First-principles data

## rhombohedral barium bismuth tantalum oxide (Ba2BiTaO6) in R-3, biaxially strained by +1% in the (0001) plane
DFT-PBE results
V/N: 16.4 Å3/atom

## trigonal ordered Ga0.5Al0.5N in P3m1, P3m1-ordered, unlike-pair fraction 17%
DFT-PBEsol results
V/N: 10.9 Å3/atom

## monoclinic Mg2Cd2P2BrCl in C2, +1% uniaxial strain parallel to [010]
PET-OMAD-S (machine-learned potential) results
V/N: 27.3 Å3/atom

## WO3 in Pm-3m, +2% biaxial strain in the (110) plane
DFT-PBE results
V/N: 14.4 Å3/atom
expt.: unstrained WO3 (P21/c): volume = 13.22 Å³/atom (diffraction)